DFT results

r2SCAN gives tetragonal BiO8VY2 in I-4m2, tetragonal a D_calc of 5.402 g cm⁻³, an avg. NN distance rNN of 1.922 Å, a length of lattice vector a of 7.243 Å, a lattice constant c of 6.630 Å and an average of the 4 shortest interatomic distances from the Bi site of 1.976 Å.
r2SCAN+D3(BJ)-ATM gives trigonal As2Ca2Sr in P-3m1, trigonal (biaxial ε∥ = +1.2%, (0001) plane) an energy relative to the unstrained structure of 2.004 meV per atom and a mean in-plane normal stress in the tension-positive convention of 0.872 GPa.
LDA predicts that B33 NiTi in Cmcm, orthorhombic (biaxial ε∥ = -0.5%, (001) plane) has a cell volume per atom of 12.8 A^3/atom. Measurements on unstrained NiTi (P21/m) find a volume of 13.69 Å³/atom (diffraction).
PET-MAD-S 1.6 (machine-learned potential) predicts that rhombohedral BaNa4Sb2 in R-3m, rhombohedral (in the unit cell of Na4BaAs2) has a softest optical mode frequency at q = 0 (negative if unstable) of 37.55 cm-1.
rSCAN predicts that orthorhombic Ni4SiY in Cmmm, orthorhombic has an average DOS within approximately ±0.2 eV of the Fermi level of 0.577 states/eV per atom.
PBEsol+DMFT predicts that L21 AlCu2Ti has a largest screened d-shell local moment in the paramagnetic phase of 0.148 μB, a max. instantaneous d moment of 1.660 μB and a quasiparticle mass enhancement factor m*/mb of 1.148.
r2SCAN gives wurtzite BAs in P63mc (+1% biaxial strain in the (10-10) plane) a lattice constant c of 5.634 Å, a D_calc of 5.106 g cm⁻³, an avg. NN distance rNN of 2.070 Å, a minimum first-shell coordination distance d_min of B of 2.070 Å, a longest B bond length in the first coordination shell of 2.106 Å and an ε⊥ (normal to the (10-10) plane) of -0.216 %. As measured, unstrained BAs (F-43m) has a density of 5.22 g/cm³.
rVV10 gives trigonal BrClPb in P3m1, trigonal a Γ-point frequency of the computational cell's topmost phonon branch of 161.3 cm-1.
r2SCAN predicts that trigonal AuLaMgSb2 in P3m1, trigonal (remark: without LO-TO splitting) has an ω_max(Γ) of 254 cm-1.
GW (G₀W₀@r2SCAN) gives monoclinic Ge2O7Y2 in C2/m, monoclinic (biaxial ε∥ = +1%, (001) plane) a theoretical bandgap of 6.39 eV.
r2SCAN gives rhombohedral NaScSe2 in R3m, rhombohedral (in the unit cell of ScAgSe2) (remark: without LO-TO splitting) an ω_max(Γ) of 318 cm-1.
r2SCANh gives Li4CaP2 in R-3m a theoretical Eg (direct) of 2.978 eV.
r2SCAN predicts that rhombohedral Mg3O8Sb2 in R-3m, rhombohedral (remark: doubtful) has a hole eff. mass (directional harmonic avg.) of 0.997 m0.
vdW-DF2 predicts that V4C3 in Cmmm (remark: doubtful: it includes the strain energy of another functional's geometry) has an E_form of -0.46 eV atom⁻¹.
r2SCAN gives Cu2ZnSnSe4 in I-42m a D_calc of 5.634 g cm⁻³, an avg. NN distance rNN of 2.438 Å, a length of lattice vector a of 5.690 Å, a lattice constant c of 11.42 Å and a mean separation ⟨d⟩ between selenium and its 4 closest neighbors of 2.469 Å. Experiment gives it a density of 5.67 g/cm³ (stannite, 298 K) and a = 5.684, c = 11.353 Å (stannite, XRD).
PBEsol predicts that trigonal C2Nb3VZn2 in P3m1, trigonal has a cell volume per atom of 13.6 A^3/atom.
optPBE-vdW predicts that monoclinic CdMgS4Zn2 in Cm, monoclinic has a cell volume per atom of 22.5 A^3/atom.
r2SCAN predicts that Be2AsN3 in Cmc21 has a theoretical bandgap of 4.18 eV.
PBEsol gives rhombohedral Al4InN2P3 in R3m, rhombohedral a length of lattice vector a of 3.639 Å, a lattice constant c of 44.89 Å, a D_calc of 3.325 g cm⁻³ and an avg. NN distance rNN of 2.109 Å.
r2SCAN+D3(BJ) gives t-Se a theoretical Eg (direct) of 1.301 eV. When Se (P3121) is measured, the smallest direct gap is 1.95 eV (at an unstated temperature).
PBEsol gives TiNbVN3 in Cm a softest optical mode frequency at q = 0 (negative if unstable) of 245.4 cm-1, a total EPC strength λ of 0.294 and an electron mean free path at 300 K of 4.653 nm.
SevenNet-l3i5 (machine-learned potential) gives BeTe in P42/mnm (+2% uniaxial strain along [110]) an energy relative to the unstrained structure of 0.971 meV per atom and an axial stress under uniaxial loading (tensile positive) of 0.660 GPa.
HSE06 gives Ba2SrSiCl2 in Immm a theoretical bandgap of 0.52 eV.
r2SCAN predicts that orthorhombic ordered W0.75Mo0.25Ta2 in Immm, orthorhombic has a softest optical mode frequency at q = 0 (negative if unstable) of 101.7 cm-1.
r2SCAN predicts that Cu2ZnGeTe4 in I-42m (-1.5% uniaxial strain along [110]) has a softest optical mode frequency at q = 0 (negative if unstable) of 54.91 cm-1.
HSE06 gives LaRhAu2 in I4/mmm (remark: without LO-TO splitting) an ω_max(Γ) of 156 cm-1.
r2SCAN predicts that Ga2Si2O7 in C2/m (remark: doubtful) has a hole eff. mass (directional harmonic avg.) of 1.597 m0.
PBEsol gives wurtzite CdSe in P63mc (+1% biaxial strain in the (10-10) plane) a softest optical mode frequency at q = 0 (negative if unstable) of 32.55 cm-1, a κl,avg (300 K) of 7.620 W m-1 K-1, a κph(300 K) perpendicular to the c axis of 7.366 W m-1 K-1, a c-axis lattice thermal conductivity at 300 K of 8.127 W m-1 K-1 and an average κL at 300 K (isotopically pure) of 7.794 W m-1 K-1. As measured, unstrained CdSe (hexagonal, point group 6mm, P63mc) has a thermal conductivity of 6.2 W/(m K) (single crystal, in the basal plane, 293 K) and a thermal conductivity of 6.9 W/(m K) (single crystal, along c, 293 K). As measured, unstrained CdSe (wurtzite, P63mc) has a thermal conductivity of 9 W/(m K) (300 K).
PBEsol predicts that TaMoAuPt in Pmmm (on the lattice of TaMoRhPt) has an average DOS within approximately ±0.2 eV of the Fermi level of 0.973 states/eV per atom and a Fermi-surface average of vF of 3.452 10⁵ m/s.
LDA predicts that cubic NiRhW6 in Pm-3, cubic has an E_form of 0.08 eV atom⁻¹.
MACE-MPA-0 (machine-learned potential) predicts that CuCdAlS3 in Cm (-2% biaxial strain in the (001) plane) has an energy relative to the unstrained structure of 4.481 meV per atom and a mean in-plane normal stress in the tension-positive convention of -1.716 GPa.
r2SCAN predicts that tetragonal CaGe2PtSi in I4mm, tetragonal has a cell volume per atom of 19.0 A^3/atom.